Computed values

formula & space group & case & method & remark & result & measured \\
\hline
Nb$_{2}$CoAl$_{3}$ & R$\bar{3}$m & - & HSE & - & D(E) averaged from about 0.2 eV below to about 0.2 eV above E$_{F}$ 0.541 states/eV per atom; G$_{Hill}$ 108.5 GPa; Hill Young's modulus E$_{H}$ 270.0 GPa; C$_{11}$ 313.1 GPa; C$_{12}$ 90.58 GPa; C$_{13}$ 115.0 GPa & - \\
Ga$_{2}$Al$_{3}$AsSb$_{4}$ & Cm & - & HSE & - & lattice parameter along the a axis 22.29 angstrom; length of lattice vector b 4.291 angstrom; c lattice constant 6.057 angstrom; crystal density 4.659 g/cm3; average distance from each atom to its closest neighbor 2.586 angstrom; β angle of the conventional unit cell 105.8 degrees & - \\
Ca$_{2}$CrP$_{3}$ & P$\bar{1}$ & - & r²SCAN & - & D(E) averaged from about 0.4 eV below to about 0.4 eV above E$_{F}$ 0.383 states/eV per atom & - \\
Rb2MnFeC6N6 & Fm-3m & - & r²SCAN & - & volume per atom 15.6 Å3/atom & - \\
LaNbB4 & P6/mmm & - & LDA & - & volume per atom 10.8 Å3/atom & - \\
IrCo$_{2}$PdSi$_{4}$ & Pmmm & - & r²SCAN & - & crystal density 9.071 g/cm3; average distance from each atom to its closest neighbor 2.503 angstrom; lattice parameter along the a axis 3.280 angstrom; length of lattice vector b 3.836 angstrom; c lattice constant 7.693 angstrom; average nearest-neighbor distance at the 14-coordinate Pd site 2.705 angstrom & - \\
RbMoO3Cl & P21/m & - & MACE-MPA-0 (machine-learned potential) & without LO-TO splitting & highest-frequency Γ mode without LO–TO splitting 929 cm⁻¹ & - \\
C$_{6}$H$_{11}$NSe$_{5}$ & P1 & at 4 GPa & TPSSh & - & calculated band-gap energy 1.94 eV & - \\
CoLi7 & Fm-3m & - & GGA-PBEsol & not the ground state & D(E) averaged from about 0.2 eV below to about 0.2 eV above E$_{F}$ 0.635 states/eV per atom; electron spin polarization in an energy window around E$_{F}$ -37.09 %; G$_{Hill}$ 11.27 GPa; Hill Young's modulus E$_{H}$ 28.46 GPa; C$_{11}$ 27.25 GPa; C$_{12}$ 16.38 GPa & - \\
C40 WSi$_{2}$ & - & - & PET-MAD-S 1.6 (machine-learned potential) & - & volume per atom 13.3 Å3/atom & WSi2 (I4/mmm): volume 13.48 Å³/atom (diffraction) \\
beta-Li$_{3}$PO$_{4}$ & - & uniaxially strained by -3% along [100], zero transverse strain & evGW@r2SCAN & - & calculated direct gap E$_{g}$,dir 10.46 eV & unstrained Li3PO4 (Pnma): optical gap 8.16 eV (single crystal, 293 K, optical absorption edge at K = 100 cm-1) \\
InSbGeTe$_{4}$ & - & sheet & LDA & doubtful & electron affinity (EA) 4.64 eV & - \\
NaLi2MoO4 & P-42c & - & GGA-PBEsol & - & volume per atom 12.4 Å3/atom & - \\
Zn$_{3}$Cd$_{3}$Se$_{5}$Te & C2/m & - & GGA-PBEsol & - & volume per atom 21.8 Å3/atom & - \\
Mn$_{2}$IrO$_{4}$ & P2/m & - & PBEsol+DMFT & - & largest long-lived d-shell local moment in the paramagnetic state 4.804 Bohr magnetons; max. instantaneous d moment 4.825 Bohr magnetons & - \\
NiAl & Pmmn & - & r2SCAN-L & doubtful: it includes the strain energy of another functional's geometry & E − E(CsCl-type) 60.51 meV per atom & - \\
Nb & Fd$\bar{3}$m & - & r²SCAN & - & volume per atom 18.7 Å3/atom & Nb (Im-3m): volume 18.56 Å³/atom (diffraction) \\
MgInN & P4/nmm & - & revTPSS & - & calculated band-gap energy 0.00 eV & - \\
NiIn$_{2}$S$_{4}$ & I$\bar{4}$ & - & MACE-MPA-0 (machine-learned potential) & - & ΔE$_{f}$ -0.40 eV atom⁻¹ & - \\
NiGe & I4/mmm & - & HSE & doubtful: it includes the strain energy of another functional's geometry & relative energy E$_{rel}$ (reference: P213 structure) -18.66 meV per atom & - \\
Al & Pm-3n & - & HSE & - & D(E) averaged from about 0.2 eV below to about 0.2 eV above E$_{F}$ 0.320 states/eV per atom & - \\
Mn$_{6}$CoAl & P4/mmm & - & LDA & doubtful & net spin moment 0.51 μ_B/atom & - \\
NiPS$_{3}$ & C2/m & [100] axis strained uniaxially by +1% & LDA & - & net spin moment 0.00 μ_B/atom & - \\
Cs$_{4}$CdIn$_{2}$Cl$_{12}$ & R$\bar{3}$m & - & PET-OMAD-S (machine-learned potential) & - & C$_{44}$ 7.20 GPa; Poisson's ratio (Voigt–Reuss–Hill average) 0.271; polycrystalline longitudinal sound velocity 2.770 km/s; transverse elastic wave velocity in the polycrystal 1.552 km/s; Θ$_{D}$ (elastic) 166.9 K & - \\
V$_{9}$Nb$_{2}$ & C2/m & - & GGA-PBEsol & - & D(E) averaged from about 0.4 eV below to about 0.4 eV above E$_{F}$ 1.565 states/eV per atom & - \\
Re$_{3}$S$_{4}$Te$_{2}$ & P3m1 & - & HSE06+D3(BJ) & doubtful: it includes the strain energy of another functional's geometry & ΔE$_{f}$ -0.14 eV atom⁻¹ & - \\
Ti2PtAl3 & P63/mmc & - & r²SCAN & - & D(E) averaged from about 0.4 eV below to about 0.4 eV above E$_{F}$ 0.486 states/eV per atom; electron spin polarization in an energy window around E$_{F}$ -16.37 %; maximum local spin moment 1.005 Bohr magnetons & - \\
Al$_{2}$PAs & R3m & - & GGA-PBEsol & doubtful: it relaxed to a cell whose proportions differ from the given one's by over 8% & conduction-band effective mass 0.31 m_0 & - \\
Sc$_{3}$CAs & Cmcm & - & GGA-PBEsol & - & calculated band-gap energy 0.00 eV & - \\
PbNi$_{2}$Cl$_{6}$ & P$\bar{3}$1m & - & GGA-PBEsol & doubtful & conduction-band effective mass 1.83 m_0 & - \\
ScAgP$_{2}$Se$_{6}$ & P$\bar{3}$1c & - & HSE06+D3(BJ) & - & calculated direct gap E$_{g}$,dir 2.491 eV & - \\
Mo$_{6}$Ru$_{7}$ & R$\bar{3}$m & lattice fixed to that of Mo$_{6}$Co$_{7}$ & HSE & - & calculated band-gap energy 0.00 eV & - \\